Calculations on CaMg2Bi2 (P-3m1) with HSE06@PBE yield a theoretical smallest valence-to-conduction band gap at the same k-point of 1.158 eV.
Calculations on half-Heusler TiNiSn (at 5 GPa) with r²SCAN yield a volume of 16.6 Å^3/atom. In experiments on TiNiSn (F-43m) at ambient pressure, the volume is 17.47 Å³/atom (diffraction).
Calculations on 2H-ZnSe with PBE0@PBE yield a theoretical smallest valence-to-conduction band gap at the same k-point of 3.207 eV. As measured, it has a band gap of 2.8 eV (wurtzite, 300 K, direct).
With HSE06@PBE, we obtain for alpha-GaN a theoretical band gap Eg of 3.20 eV. In experiments on it, the band gap is 3.42 eV (direct).